{"compound": "Sn", "space_group": "Imma", "method": "PBEsol", "cell volume per atom [A^3/atom]": 27.3, "measured": "Sn (I41/amd): volume 27.06 Å³/atom (298 K, diffraction)"}